Calculated properties

* orthorhombic aluminium phosphate in Cmcm: LDA (remark: doubtful: it includes the strain energy of another functional's geometry) heat of formation -2.90 eV/atom [observed: AlPO4 (berlinite, P3121): formation enthalpy = -1692 kJ/mol (298 K)]
* monoclinic PbZn4S2Te3 in Cm: r2SCAN heat of formation -0.59 eV/atom
* monoclinic C4HClN2S2 in P21/c: rVV10 softest optical mode frequency at q = 0 (negative if unstable) 28.95 cm^-1
* tetragonal Au4Cu3 in I4/mmm: r2SCAN (remark: without LO-TO splitting) ω_max(Γ) 210 cm^-1
* monoclinic carbon tetrabromide in C2/c: B3LYP computed minimum direct band gap 4.390 eV
* trigonal RuCo2NiAl2 in P3m1: PBEsol softest optical mode frequency at q = 0 (negative if unstable) 161.0 cm^-1
* rhombohedral Ge6SnTe8 in R-3, +2.25% [11-20]/[0001] shear strain: HSE06 computed energy gap 0.22 eV
* monoclinic Ga2AlB2As5 in Cm: PBEsol total energy with respect to the Cm configuration with 42% unlike-atom pairs -4.878 meV atom⁻¹
* W2ReSSe5 in Cm: r²SCAN+rVV10 DOS within ~0.2 eV of EF 0.431 states/eV per atom
* tetragonal titanium orthosilicate in I41/a, +3% uniaxial strain parallel to [110]: HSE06 computed minimum direct band gap 4.065 eV
* tetragonal KNaMnH6 in P42/mmc: r2SCAN magnetic moment per atom 0.33 μ_B/atom
* orthorhombic TiCoGa2 in Cmcm: LDA computed energy gap 0.00 eV
* RaSrCaFeO6 in F-43m: r2SCAN volume per atom 13.8 Å3/atom
* cubic RhCoInAl in F-43m: PBEsol (remark: without LO-TO splitting) ω_max(Γ) 266 cm^-1
* orthorhombic Ga5NAs4 in Imm2: PET-OMat-S (machine-learned potential) (remark: without LO-TO splitting) ω_max(Γ) 534 cm^-1
* rhombohedral Li4Zn3 in R-3m, C2/m starting geometry: PET-OMAD-S (machine-learned potential) K0 39 GPa
* cubic Sr2FeWSe6 in Fm-3m: LDA (VWN) DOS within ~0.2 eV of EF 0.823 states/eV per atom, DOS spin polarization near EF -10.77 %, largest atomic spin magnetic moment 2.872 μ_B
* monoclinic YScTi4Co2 in Pm, at p = 5 GPa: PET-MAD-S 1.6 (machine-learned potential) volume per atom 16.9 Å3/atom
* hexagonal ZrNbGaC in P-6m2, ordered, space group P-6m2, 33% unlike pairs: PBEsol volume per atom 15.2 Å3/atom
* tetragonal PbGeAs2 in I-42d: PBE0 (remark: doubtful: the run may have ended in a false, metastable or unconverged electronic or spin state) computed energy gap 0.20 eV
* trigonal CsRbMgCrH6 in P3m1, FM spin arrangement: PBEsol magnetic moment per atom 0.20 μ_B/atom
* stannite-type copper cadmium tin sulfide: r²SCANh computed energy gap 1.05 eV [observed: band gap = 1.41 eV]
* orthorhombic LuCo in Cmcm: r2SCAN (remark: doubtful: the average over energy may be far from the value at the Fermi level itself, and can even change the other way) DOS within ~0.2 eV of EF 0.899 states/eV per atom
* orthorhombic YPtSiGe in Amm2: PBEsol heat of formation -0.93 eV/atom
* tetragonal Sn2TiO4 in P42/mbc, -1.5% uniaxial strain parallel to [110]: r2SCAN computed energy gap 1.21 eV [observed: Sn2TiO4 (P42/mbc): optical gap = 1.5 eV (roughly, the onset of the photovoltage, at an unstated temperature, by surface photovoltage spectroscopy, on a powder)]
* monoclinic C9H3Cl2NO2S in C2/c, at p = 3 GPa: HSE06+D3 electron effective mass m* 3.31 m_e
* MnSiN2 in P63/mmc, on the lattice of MnCN2: PBEsol+DMFT highest long-lived on-site d-electron moment in the paramagnetic (PM) phase 3.519 μ_B, largest instantaneous d-shell magnetic moment 3.715 μ_B
* monoclinic Sn3Pb3S2Te4 in Pm: LDA (remark: doubtful: it includes the strain energy of another functional's geometry) heat of formation -0.43 eV/atom
* orthorhombic Cr5Fe3 in Cmmm: LDA (remark: doubtful) volume per atom 10.4 Å3/atom
* triclinic ZnPb4S4Se in P1: PBEsol hole effective mass (harmonic mean over directions) 0.259 m_e
* rhombohedral HgCd6S7 in R3m: r2SCAN electron effective mass m* 0.13 m_e
* MgAuSb in P63/mmc: HSE06 DOS within ~0.2 eV of EF 0.162 states/eV per atom